| Compound | Space group | System | Theory | Remark | Result | experimental value |
|---|---|---|---|---|---|---|
| ordered In0.5Al0.5P | R3m, no. 160 | uniaxial strain ε = -2.4% along [11-20] | GFN1-xTB (tight binding) | - | strain energy per atom 3.456 meV per atom; uniaxial normal stress (compression negative) -1.993 GPa | - |
| PbSc2ZrO6 | R32 | - | PBEsol | - | crystal density 6.349 g/cm^3; mean distance to the closest neighbouring atom 2.051 Å; unit-cell edge length a 5.647 Å; unit-cell parameter c 13.76 Å; ⟨dNN⟩ (Pb site, 3-fold coordination) 2.402 Å | - |
| In2AlP2As | Imm2, no. 44 | - | LDA | - | calculated minimum direct band gap 1.026 eV | - |
| molybdenum monoarsenide | I41md, no. 109 | - | PBE | - | ΔHf -0.13 eV per atom | - |
| Ba3ZrSn2O9 | P4/mmm, no. 123 | - | PBE0@PBE | - | calculated bandgap energy 3.50 eV | - |
| HfZr2S5Se | P3m1, no. 156 | - | PBE+D3(BJ) | - | C13 8.98 GPa; C33 45.41 GPa; C44 12.75 GPa; Hill-averaged Poisson ratio 0.213 | - |
| AuSbSSe | R3m, no. 160 | P = 4 GPa | MACE-MPA-0 (machine-learned potential) | - | atomic volume 27.0 Å³ per atom | - |
| beryllium telluride | Fm-3m, no. 225 | - | SCAN | - | calculated bandgap energy 0.00 eV | BeTe (zinc blende, F-43m): band gap 2.8 eV (300 K, indirect, optical reflection) |
| ordered InP0.75As0.25 | Amm2, no. 38 | - | GFN1-xTB (tight binding) | - | atomic volume 26.9 Å³ per atom | - |
| ordered Sc0.5Al0.5N | R3m, no. 160 | biaxial ε∥ = -0.75%, (10-10) plane | PBEsol | - | unit-cell edge length a 3.258 Å; unit-cell parameter c 16.06 Å; crystal density 3.396 g/cm^3; mean distance to the closest neighbouring atom 1.940 Å; smallest first-neighbour distance of nitrogen 1.887 Å; longest N bond length in the first coordination shell 2.111 Å | - |
| ordered Si0.25Ge0.75C | P-43m, no. 215 | uniaxial strain ε = -1% along [001] | PBEsol | without LO-TO splitting | highest optical phonon frequency at Γ 783 cm⁻¹ | - |
| vacancy-ordered double perovskite potassium hexabromoplatinate(IV) | Fm-3m, no. 225 | biaxial ε∥ = +1.5%, (001) plane | PBEsol | - | atomic volume 29.0 Å³ per atom | unstrained K2PtBr6 (Fm-3m): volume 30.80 Å³/atom (diffraction) |
| rhombohedral Ba2BiTaO6 | - | - | SevenNet-l3i5 (machine-learned potential) | - | atomic volume 16.2 Å³ per atom | - |
| ScMg2Se3F | P-6m2 | +1.5% biaxial strain in the (0001) plane | WC | - | strain energy per atom 4.413 meV per atom; ⟨σ∥⟩ (tension positive) 2.483 GPa | - |
| MgZr3 | Pm-3m, no. 221 | - | PBE | - | atomic volume 22.4 Å³ per atom | - |
| PbZnO2 | P3m1, no. 156 | P = 0.5 GPa | CHGNet 0.3.0 (machine-learned potential) | - | C11 126.3 GPa; C12 77.99 GPa; C13 57.16 GPa; C33 152.9 GPa; C44 -1.87 GPa | - |
| orthorhombic silicon diselenide | - | biaxial ε∥ = +0.75%, (001) plane | rev-vdW-DF2 | - | lowest zone-centre optic mode frequency (negative when imaginary) 51.41 cm⁻¹ | - |
| MoSeTe | P63mc, no. 186 | - | PBE+SOC | - | harmonic average of the effective mass of holes over crystal directions 1.071 m0 | - |
| ZrTiO4 | Cmmm | +0.75% uniaxial strain along [001] | HSE06 | - | calculated minimum direct band gap 3.768 eV | unstrained ZrTiO4 (alloy, Pbcn): band gap 3.65 eV (diffuse reflectance at room temperature) |
| chalcostibite copper antimony disulfide | - | biaxial ε∥ = -0.8%, (001) plane | PBE | - | me* 0.67 m0 | - |
| SnSi5 | P3m1, no. 156 | - | GFN1-xTB (tight binding) | - | lowest zone-centre optic mode frequency (negative when imaginary) 51.62 cm⁻¹ | - |
| anatase titanium dioxide | - | biaxial ε∥ = -1.6%, (100) plane | Buckingham (force field) | - | atomic volume 11.0 Å³ per atom | unstrained TiO2 (I41/amd): volume 12.01 Å³/atom (diffraction) |
| beta-Zn2V2O7 | C2/m | at 6 GPa | PBE | - | unit-cell edge length a 6.442 Å; cell length b 8.448 Å; unit-cell parameter c 4.975 Å; crystal density 4.351 g/cm^3; mean distance to the closest neighbouring atom 1.770 Å; smallest first-neighbour distance of oxygen 1.704 Å | - |
| 2H-tin disulfide | - | - | PBE+D3 | doubtful: it includes the strain energy of another functional's geometry | ΔHf -0.48 eV per atom | formation enthalpy -149.8 kJ/mol (berndtite, 298 K) |